DFT results

rock-salt CaO (Fm-3m), +1.2% uniaxial strain along [110]; HSE06; volume: 13.9 Å³/atom [measured: unstrained CaO (Fm-3m): volume 13.97 Å³/atom (293 K, diffraction)]
HfZr7C4As (R3m); MS-PBEl; formation energy: -0.78 eV/atom
ClBr (P21/c); vdW-DF2; theoretical band gap: 1.21 eV
W2MnPtNi2 (P4mm); LAK (remark: not the ground state); theoretical band gap: 0.00 eV
SrPt4Bi6 (C2/c); r2SCAN; mean distance from the Bi site to its 4 nearest neighbours: 2.815 Å
NbW2S3Se3 (P3m1); r2SCAN; density of states within about 0.2 eV of the Fermi level: 0.298 states/eV per atom
Zr4N3 (Cmmm), +2.4% biaxial strain in the (001) plane, other dimensions held; r2SCAN; density of states within about 0.2 eV of the Fermi level: 0.413 states/eV per atom; energy relative to the unstrained cell: 23.47 meV/atom; mean in-plane stress, positive in tension: 10.92 GPa
ZrFe2In (P4/mmm); r2SCAN (remark: doubtful: it relaxed to a cell whose proportions differ from the given one's by over 8%; without LO-TO splitting); highest zone-center phonon: 223 cm-1
Fe5GaSn2 (I4/mmm); PBEsol; longitudinal speed of sound in a polycrystal: 4.971 km/s; transverse speed of sound in a polycrystal: 2.450 km/s; elastic Debye temperature: 347.1 K
Cs2Rb2NiPdSe4 (Pmm2); r2SCAN; formation energy: -0.99 eV/atom
Au2AgCo2Zn2 (C2/m); PBEsol (remark: doubtful: it relaxed to a cell whose proportions differ from the given one's by over 8%); lowest optical phonon at the zone centre (negative if imaginary): 62.52 cm⁻¹
C2Cl4N3P (Cmcm); LDA; theoretical smallest direct gap: 3.610 eV
SnGeS2 (R-3m); HSE06; theoretical band gap: 0.00 eV
SrNbNO2 (P4mm); vdW-DF3-opt2; energy relative to the Ima2 structure: 33.65 meV/atom
ZnMn2TiO6 (R3), biaxial ε∥ = -0.75%, (0001) plane; PBEsol; hole mass (harmonic mean over directions): 1.038 m_e; largest spin moment on one atom: 3.730 μB; energy relative to the unstrained cell: 1.201 meV/atom; mean in-plane stress, positive in tension: -2.630 GPa
alpha-Ga2O3; r2SCAN; onset of strong absorption (10 per μm): 4.824 eV; reflectance at 589 nm: 11.01 %; refractive index at 589 nm: 1.993; extinction coefficient at 589 nm: 0.000; refractive index at 193 nm: 2.256; extinction coefficient at 193 nm: 0.302 [measured: Ga2O3 (R-3c): refractive index 2.01 (film, 269 nm, at 633 nm, spectroscopic ellipsometry)]